Calculated properties

WS3 (P6/mmm, #191), pressurized to 2 GPa; DFT-PBEsol; volume 27 Å³/atom
InCuO (Pma2), at 2 GPa; DFT-PBE; density 6.531 g/cm³; mean distance to the nearest neighbour 2.021 Å; shortest distance from O to its first shell of neighbours 1.839 Å; longest distance from O to its first shell of neighbours 1.863 Å; change in volume -9.132 %
2H-WSe2, -1.6% uniaxial strain parallel to [1-100]; vdW-DF-cx; volume 20 Å³/atom; vs lab value: unstrained WSe2 (P63/mmc): volume 20.26 Å³/atom (diffraction)
ZnCdTe2 (R3m, #160); DFT-PBE; volume 33 Å³/atom